compound, symmetry, system, functional, remark, result, measured
Cd3ZnTe4, P-43m, -, Stillinger-Weber (force field), -, polycrystalline P-wave velocity 3.534 km s⁻¹; transverse acoustic velocity v_T in polycrystalline form 1.875 km s⁻¹; Debye characteristic temperature from elastic data 195.5 K, -
rock-salt InAs, Fm-3m, -, MS2, without LO-TO splitting, highest optical phonon frequency at Γ 114 1/cm, InAs (F-43m): highest zone-centre phonon = 214.8 cm⁻¹
monoclinic ordered Ga1.5Al0.5O3, Cm, +1.5% uniaxial strain parallel to [001], CHGNet 0.3.0 (machine-learned potential), -, E_strain 1.254 meV per atom; uniaxial stress σ (positive in tension) 2.464 GPa, -
SiGe3, Cmcm, -, GFN1-xTB (tight binding), -, lowest zone-center optical phonon frequency (negative if imaginary) 47.15 1/cm, -